First-principles data

In₂Tl₂RbCs₃Te₄ in Pm by evGW0@r2SCAN -> calculated energy band gap 1.98 eV
In₂Sc₂AlN₅ in Imm2 by HISS+SOC -> calculated energy band gap 3.38 eV
MoTe₃S₈ in R3̄m by hybrid DFT (HSE06) -> calculated energy band gap 0.00 eV
In₃Cd₃P₃Se₂S in Cm by HISS -> calculated energy band gap 1.88 eV
vacancy-ordered double perovskite Cs₂TeBr₆ by HSE06@PBE -> calculated energy band gap 2.70 eV [expt.: optical gap = 1.9 eV (powder, absorption edge)]
Zn₂MgO₃ in I4/mmm, 1.5 GPa by hybrid DFT (HSE06) -> calculated energy band gap 3.43 eV [expt.: Zn2MgO3 (alloy, P63mc): band gap = 3.99 eV (film, optical transmission)]
ZnSe in P4₂/mnm by DFT (LDA) -> calculated energy band gap 1.42 eV [expt.: ZnSe (zincblende, F-43m): band gap = 2.7 eV (298 K)]
scheelite-type HfSiO₄ in I4₁/a by DFT (LDA) -> calculated energy band gap 4.83 eV [expt.: HfSiO4 (amorphous): band gap = 6.0 eV]
double perovskite NbAlSr₂O₆, (111) in-plane biaxial strain of +1% by hybrid DFT (HSE06) -> calculated energy band gap 4.52 eV
Zn₂PdZr in Imm2 by DFT (r2SCAN) -> calculated energy band gap 0.00 eV
Ag3Cu in P63/mmc, on the lattice of Pt3Cu by SOGGA -> calculated energy band gap 0.00 eV
I₂Br in C2, uniaxial strain ε = +1% along [010] by HSE12s+SOC -> calculated energy band gap 1.89 eV